DFT results

According to PW91, hexagonal ordered InGa0.5Al0.5O3 (P-6m2) ([0001], [11-20] shear strain component = +1.5%) has a calculated direct gap Eg,dir of 1.746 eV.

Experiment gives CsI (Pm-3m) at ambient pressure a volume of 47.62 Å³/atom (diffraction). At the CHGNet 0.3.0 (machine-learned potential) level, CsCl-type CsI (Pm-3m) (pressurized to 8 GPa) shows a mean atomic volume of 36.8 Å3/atom.